DFT results

Pt5In in P-62m, -0.8% biaxial strain in the (0001) plane
functional: vdW-DF-cx
density of states within about 0.2 eV of the Fermi level: 1.094 states/eV per atom
energy relative to the unstrained cell: 2.006 meV/atom
mean in-plane stress, positive in tension: -2.535 GPa

PtCuB2 in I-4m2, at p = 4.5 GPa
functional: vdW-DF-cx
volume: 12.4 Å³ per atom

strontium zirconate (SrZrO3) in R-3
functional: MACE-MPA-0 (machine-learned potential)
formation energy: -3.36 eV per atom
measured: SrZrO3 (orthorhombic perovskite, Pnma): formation enthalpy -1768 kJ/mol, or -3.664 eV/atom (powder, 298.15 K, emf third-law analysis combined with binary oxide data)

MgZn3O4 in P-43m
functional: DFT (PBEsol)
volume: 11.8 Å³ per atom

calcium metagermanate perovskite in Pnma, -2.25% equibiaxial strain in (100), other strain components zero
functional: PET-MAD-S 1.6 (machine-learned potential)
energy relative to the unstrained cell: 16.67 meV/atom
mean in-plane stress, positive in tension: -12.06 GPa

rubidium hydrosulfide (RbHS) in P21/m, +1.5% equibiaxial strain in (010), other strain components zero
functional: r2SCAN+D3(BJ)-ATM
remark: without LO-TO splitting
highest zone-center phonon: 2658 cm⁻¹

AlGa5P6 in Pmm2
functional: r2SCAN meta-GGA
remark: without LO-TO splitting
highest zone-center phonon: 447 cm⁻¹

AlMg2GeP in P21/m
functional: PBEsol+D3(BJ)
density of states within about 0.2 eV of the Fermi level: 0.119 states/eV per atom

Al2In2PAsSb2 in Fmm2
functional: HSE06 hybrid DFT
volume: 27.9 Å³ per atom

Zn3MgS2Se2 in Fmm2
functional: DFT (PBEsol)
remark: without LO-TO splitting
highest zone-center phonon: 338 cm⁻¹

Cu2Ca3O5 in Immm
functional: BLYP
density of states within about 0.4 eV of the Fermi level: 0.204 states/eV per atom

TcKRb2O4 in I-4
functional: DFT-LDA
remark: doubtful: it includes the strain energy of another functional's geometry
formation energy: -1.82 eV per atom

AlLa5 in Cmmm
functional: r2SCAN meta-GGA
remark: doubtful: two programs disagree under PBEsol
lattice constant b: 15.99 Å

LT-PtTiGe, -0.8% (001) biaxial strain
functional: r2SCAN meta-GGA
energy relative to the unstrained cell: 1.480 meV/atom
mean in-plane stress, positive in tension: -1.590 GPa

Ta2ZrC in Cmmm, +2% equibiaxial strain in (001), other strain components zero
functional: HSE06 hybrid DFT
remark: without LO-TO splitting
highest zone-center phonon: 745 cm⁻¹

CuGe2As3 in Cc
functional: DFT (PBEsol)
formation energy: -0.01 eV per atom